DFT results

Within MACE-MPA-0 (machine-learned potential), Bi2InO4F (space group C2/m) (biaxially strained by -0.8% in the (001) plane) is found to have an energy relative to the unstrained cell of 1.003 meV/atom and a mean in-plane stress, positive in tension of -1.413 GPa.
CoPd2 (space group Pnma) was studied in DFT (PBEsol), where its net moment equals 0.88 μB/atom.
Within DFT (PBEsol), Mg2CuScS4 (space group Amm2) is found to have an energy relative to the I-42m order of 50.17 meV/atom.
Within hybrid DFT (HSE06), HfPdMn (space group I4mm) is found to have a net moment of 0.00 μB/atom.
Within PET-OMAD-S (machine-learned potential), BaRuN3 (space group C2/m) is found to have a shear modulus (Hill average) of 18.14 GPa, a Young's modulus (Hill average) of 49.24 GPa, an energy relative to the Pmc21 structure of 15.64 meV/atom, a Poisson's ratio (Hill average) of 0.357, a longitudinal speed of sound in a polycrystal of 4.081 km/s and a transverse speed of sound in a polycrystal of 1.925 km/s.
AuAgSn4 (space group I-4m2) was studied in SevenNet-l3i5 (machine-learned potential), where its volume equals 25.3 Å³/atom.
Measurements on Ti3Ir (Pm-3n) find a volume of 15.71 Å³/atom (diffraction). Ti3Ir (space group P4/mmm) was studied in r²SCAN+D3(BJ)-ATM, where its volume equals 15.3 Å³/atom.
Within AM05, Mg2AgAuO4 (space group Cmmm) is found to have a density of states within about 0.2 eV of the Fermi level of 0.381 states/eV per atom.
Ti5Pt3 (space group P4/mmm) was studied in MS-B86bl, where its density of states within about 0.2 eV of the Fermi level equals 0.903 states/eV per atom.
When unstrained CaH2 (Pnma) is measured, the volume is 12.25 Å³/atom (150 K, diffraction). Within BLYP+D3, CaH2 (space group Fm-3m) (-1% biaxial strain in the (001) plane) is found to have a volume of 12.9 Å³/atom.
AsCl5 (space group C2/m) was studied in DFT-LDA, where its calculated band gap equals 0.71 eV.
Within hybrid DFT (HSE06), HfScIr2 (space group P42/mmc) (uniaxially strained by +2.4% along [100]) is found to have a volume of 17.0 Å³/atom.
BaBiCuTe3 (space group Cmcm) was studied in DFT (PBEsol), where its median energy of the optical transitions equals 2.697 eV.
Within PBEsol+DMFT, CaMn2Sb2 (space group P-3m1) (lattice fixed to that of CaMn2Bi2) is found to have a largest lasting moment of a d shell in the paramagnet of 3.966 μB and a largest instantaneous moment of a d shell of 4.048 μB.
MnTe2 (space group R-3m) (under biaxial strain of -2.4% in the (0001) plane, other dimensions fixed) was studied in DFT-LDA, where its net moment equals 0.90 μB/atom.
When BiOBr (P4/nmm) is measured, the volume is 20.64 Å³/atom (diffraction). PbFCl-type BiOBr was studied in r²SCAN+D3(BJ), where its volume equals 20.9 Å³/atom.
Na2UF8 (space group I4/mmm) (biaxially strained by +3.6% in the (001) plane) was studied in DFT (r2SCAN), where its hole mass (harmonic mean over directions) equals 4.320 m_e, its energy relative to the unstrained cell equals 4.308 meV/atom and its mean in-plane stress, positive in tension equals 1.225 GPa.
SrGe2I6 (space group C2/m) (under biaxial strain of +2% in the (001) plane, other dimensions fixed) was studied in r²SCAN+rVV10 (remark: doubtful), where its hole mass (harmonic mean over directions) equals 0.921 m_e.
Within PET-OMat-S (machine-learned potential), CrTi2HfN4 (space group Cmmm) is found to have a lowest optical phonon at the zone centre (negative if imaginary) of 98.75 cm⁻¹.
Within DFT (r2SCAN), CdPd5Zn2 (space group I4/mmm) (lattice fixed to that of CdAg5Zn2) (remark: doubtful) is found to have a density of states within about 0.2 eV of the Fermi level of 0.369 states/eV per atom.
Within DFT (r2SCAN), Zr3GaN (space group Cmcm) (uniaxially strained by -1% along [001]) is found to have a volume of 17.1 Å³/atom.
Within WC, NbPt6Ga (space group P4/mmm) is found to have a density of states within about 0.2 eV of the Fermi level of 0.321 states/eV per atom.
CaFeIrGe2 (space group I-4m2) (under biaxial strain of +1.5% in the (100) plane, other dimensions fixed) was studied in DFT (r2SCAN), where its density of states within about 0.2 eV of the Fermi level equals 0.523 states/eV per atom, its spin polarisation near the Fermi level equals -9.15 %, its largest spin moment on one atom equals 2.866 μB, its energy relative to the unstrained cell equals 5.607 meV/atom and its mean in-plane stress, positive in tension equals 3.331 GPa.
Within DFT (PBEsol), Li2PtH6 (space group Fm-3m) is found to have a shear modulus (Hill average) of 27.10 GPa, a Young's modulus (Hill average) of 64.77 GPa, an elastic constant C11 of 65.17 GPa, an elastic constant C12 of 20.51 GPa and an elastic constant C44 of 30.84 GPa.